Computed values

1. Ta2Pd3 (Pmmm): DFT-r2SCAN shear modulus 62 GPa, Young's modulus 169 GPa
2. V$_{2}$LuO$_{6}$ (P-1, triclinic): r2SCAN+U formation energy -2.87 eV/atom
3. VAgO$_{3}$ (Pnma, orthorhombic): DFT-r2SCAN volume 14.4 Å³/atom; vs experiment: VAgO3 (C2/c): volume 14.08 Å³/atom (diffraction)
4. Sn$_{3}$La$_{5}$Se (P6$_{3}$/mcm, hexagonal): DFT (LDA) formation energy -1.08 eV/atom
5. alpha-ZnP$_{2}$: DD-r2SCANH with spin-orbit coupling calculated band gap 2.17 eV; vs experiment: band gap 2.14 eV (300 K, indirect absorption edge)
6. AgYTe$_{2}$ (P-42$_{1}$m, tetragonal): DFT-r2SCAN bulk modulus 45 GPa
7. PtLa$_{2}$Sb$_{2}$ (I-42d, tetragonal), (1 0 0) face: r2SCAN+rVV10 work function 3.76 eV
8. ordered In$_{0.25}$Ga$_{0.75}$Sb (P-43m, cubic): r2SCAN+rVV10 elongation of the equilibrium shape 1, flatness of the equilibrium shape 1, mean surface energy of the equilibrium shape 0.64 J/m², formation energy of a 5 nm particle -0.035 eV per atom, sphericity of the equilibrium shape 0.92
9. MoTe$_{15}$O$_{48}$ (R-3, rhombohedral): r2SCANh volume 11.4 Å³/atom
10. InBO$_{3}$ (P6$_{3}$22, hexagonal): DFT-HSE06 volume 10.6 Å³/atom; vs experiment: InBO3 (R-3c): volume 10.36 Å³/atom (296 K, diffraction)
11. CoZnS$_{2}$ (I-42d, tetragonal), neutral S vacancy, S-rich: DFT-r2SCAN formation energy 4.16 eV
12. SmGaN (P4/nmm): DFT-r2SCAN volume 16.3 Å³/atom
13. Zr$_{12}$Cu$_{5}$N$_{18}$ (P-62m, hexagonal): DFT-r2SCAN shear modulus 44 GPa, Young's modulus 123 GPa
14. Hf$_{2}$ScN (R-3m, rhombohedral): DFT-r2SCAN volume 16.9 Å³/atom
15. CoSb$_{2}$ (P2$_{1}$/c, monoclinic), (1 0 2) face: DFT-r2SCAN work function 4.62 eV
16. Th$_{2}$CN (R-3m, rhombohedral): DFT-HSE06 density 11.20 g/cm³, energy above competing phases -4 meV/atom
17. Al$_{2}$GeO$_{4}$ (Ama2, orthorhombic): DFT-r2SCAN volume 13.8 Å³/atom
18. Al$_{8}$NiSc$_{2}$ (P4/mmm, tetragonal): DFT-r2SCAN shear modulus 78 GPa, Young's modulus 186 GPa
19. CaSiP$_{2}$ (Fdd2, orthorhombic): DFT-r2SCAN formation energy -0.80 eV/atom
20. Fe$_{5}$NiO$_{9}$ (P-1, triclinic), (0 0 1) face, on: anion: r2SCAN+U adsorption energy of H on an anion -1.79 eV
21. Sr16AuHf15O48 (P-1): DFT-r2SCAN volume 13.6 Å³/atom
22. Hf$_{3}$Si$_{3}$As$_{2}$Te (P4/nmm, tetragonal): DFT-r2SCAN bulk modulus 66 GPa
23. AlSc$_{4}$N$_{3}$ (Cmcm, orthorhombic): DFT-r2SCAN calculated band gap 0.00 eV
24. Ti9Be4C9 (R-3m), (10-14) surface: DFT-r2SCAN surface energy 2.91 J/m2
25. Th$_{2}$CuYO$_{5}$S (P4/nmm, tetragonal): DFT-r2SCAN density 8.11 g/cm³, energy above competing phases 30 meV/atom, cohesive energy 7.09 eV/atom
26. Fe$_{4}$La$_{3}$Si$_{2}$B$_{2}$I (I-4m2, tetragonal): DFT-r2SCAN formation energy -0.47 eV/atom
27. Y$_{3}$La$_{4}$BaSb$_{3}$Te$_{5}$ (P4/mmm, tetragonal): r2SCAN+rVV10 bulk modulus 56 GPa
28. SrNd2Co2ThO8 (P4/mmm), (102) surface: DFT-r2SCAN (remark: 4f levels left out) ionization energy 3.84 eV
29. TiHf$_{2}$Sc$_{3}$C$_{4}$ (C2/m, monoclinic): DFT-r2SCAN formation energy -0.81 eV/atom
30. Sr2MgZnSb2F2 (P-4m2): DFT-r2SCAN formation energy -2.08 eV/atom
31. K2Ba9Sn3O4 (Cmmm), (041) surface: r2SCAN+rVV10 surface energy 0.63 J/m2
32. HfScN$_{2}$ (R-3m, rhombohedral): DFT-r2SCAN volume 11.5 Å³/atom